Mn$_{4}$(OH)$_{9}$F$_{7}$·H$_{2}$O (space group P1) was studied in r²SCAN+rVV10, where its modulus of elasticity in shear equals 29 GPa and its elastic modulus equals 73 GPa.
Ta$_{2}$BeBi$_{2}$O$_{9}$ (space group Cc) was studied in r²SCAN, where its net magnetization equals 0.0 μ_B/atom.
the (0001) RhAlO$_{3}$ surface (space group P6$_{3}$/mmc) was studied in r²SCAN, where its E$_{surf}$ equals 2.1 J/m2.
Within r²SCANh, BeLa$_{7}$Ca$_{16}$Sb$_{8}$O$_{48}$ (space group P1) (remark: the magnetic order is undecided) is found to have a largest atomic magnetic moment of 0.72 μ_B.
Ni$_{3}$Li$_{2}$O$_{2}$F$_{4}$ (space group C2/m) was studied in r²SCAN+U, where its modulus of elasticity in shear equals 53 GPa and its elastic modulus equals 133 GPa.
the (116) Rh$_{4}$Ni$_{6}$Ac$_{5}$B$_{10}$C$_{5}$ surface (space group I4/mmm) (spin-restricted) was studied in r²SCAN, where its E$_{vac}$ − E$_{F}$ equals 3.3 eV.
Within r²SCAN, SnAlGaMgN$_{4}$ (space group I$\bar{4}$) is found to have a modulus of elasticity in shear of 90 GPa and an elastic modulus of 229 GPa.
SiS$_{2}$ (space group Fdd2) was studied in HSE, where its calculated band gap E$_{g}$ equals 4.1 eV.
Within r²SCAN, ZrLi$_{2}$O$_{3}$ (space group Cmmm) is found to have a calculated band gap E$_{g}$ of 4.1 eV. In the lab, ZrLi2O3 (C2/c) shows a smallest direct gap of 5.5 eV (powder, UV-vis diffuse reflectance).
Within r²SCAN, the (10$\bar{1}$0) Ru$_{3}$B$_{2}$ surface (space group P$\bar{6}$2m) is found to have an E$_{surf}$ of 3.2 J/m2.
the (001) PdRuV$_{2}$ surface (space group P4/nmm) was studied in r²SCAN, where its E$_{surf}$ equals 1.3 J/m2.
the (100) SnBaLi$_{2}$Se$_{4}$ surface (space group I$\bar{4}$2m) was studied in r²SCAN, where its E$_{surf}$ equals 0.4 J/m2.
Within r²SCAN, α-Ti$_{2}$O$_{3}$ is found to have a net magnetization of 0.0 μ_B/atom.
Ga$_{2}$Ge$_{2}$O$_{7}$ (space group P2$_{1}$/c) was studied in HSE, where its calculated band gap E$_{g}$ equals 4.6 eV.
the (010) AlGaMo surface (space group Cmcm) was studied in the study of adsorption in HSE06 (starting from r²SCAN+rVV10's structures), where its H adsorption energy (HSE06) equals -0.29 eV.
WSc$_{8}$N$_{10}$ (space group C2/m) was studied in r²SCAN, where its calculated band gap E$_{g}$ equals 0.4 eV.
CdMg$_{3}$O$_{4}$ (space group I4/mmm) was studied in r²SCAN, where its net magnetization equals 0.0 μ_B/atom.
Within r²SCAN, Ru$_{4}$Tl$_{4}$O$_{13}$ (space group Pmma) is found to have a mass per unit volume of 8.82 g cm⁻³, an energy relative to competing phases of -7 meV per atom, a cohesion energy of 4.42 eV/atom and a DOS at the Fermi level of 0.21 per eV per atom.
Within r²SCAN, RhOsY$_{2}$ (space group Fm$\bar{3}$m) is found to have a bulk modulus of 128 GPa.
the (11$\bar{1}$) MoTiHf$_{3}$ScN$_{6}$ surface (space group C2) was studied in r²SCAN, where its E$_{surf}$ equals 2.0 J/m2.
CuBiPbO$_{2}$S (space group P4/nmm) was studied in r²SCAN, where its r2SCAN-calculated ε$_{inf}$ equals 9.10.
Within r²SCAN, Y3BeBS7 (space group P63) is found to have a bulk modulus of 60 GPa.
Ca2BN2H (space group P4/nmm) was studied in r²SCAN, where its r2SCAN-calculated ε$_{inf}$ equals 4.16.
Within r²SCAN+U ΔSCF, scaled to measurement, Gd$_{3}$O(CO$_{3}$)$_{3}$(OH) (space group C2) (site: Gd6) is found to have an estimated lowest 4f→5d absorption energy of Ce³⁺ of 3.38 eV.
Within r²SCAN+rVV10, MnMg$_{4}$O$_{5}$ (space group I4/m) is found to have a CB to CB+1 separation ΔE at the CBM k-point of 0.75 eV, a minimum splitting between the top two valence bands near the VBM of 0.16 eV, a lowest hole effective mass in any crystal direction of 1.09 m_0, a magnitude of the exchange splitting of the valence band edge of 0.00 eV and a splitting between the top two valence bands at the VBM of 0.25 eV.
perovskite HfCdO$_{3}$ was studied in HSE, where its calculated E$_{g}$^dir equals 4.06 eV.
Within r²SCAN, the (0001) surface of Au2In3 (space group P63/mmc) is found to have an E$_{vac}$ − E$_{F}$ of 3.8 eV.
Within r²SCAN+U, TiO$_{2}$-B is found to have a calculated band gap E$_{g}$ of 3.4 eV. Experiment gives TiO2 (C2/m) a band gap of 3.0 eV (TiO2 (B), n-type).
Cs3Be2AsS2 (space group C2/m) was studied in HSE06+D3, where its net magnetization equals 0.0 μ_B/atom.
Within r²SCAN, Ti6VZn3Ga6Al12 (space group R-3) (remark: the magnetic order is undecided) is found to have a largest atomic magnetic moment of 1.56 μ_B, a spontaneous magnetization of 0.05 T, an abs((N_↑ − N_↓)/(N_↑ + N_↓)) at E$_{F}$ of 33 % and an energy by which FM order is favored over the best competing order of 4 meV per magnetic atom.
Within HSE, PbO (space group Imma) is found to have a V/N of 23 Å3/atom. When PbO (P4/nmm) is measured, the volume is 19.84 Å³/atom (diffraction).
Within r²SCAN, Ti$_{11}$Zr$_{2}$Hf$_{2}$Cs$_{8}$GeO$_{35}$Te (space group P1) is found to have a modulus of elasticity in shear of 28 GPa and an elastic modulus of 70 GPa.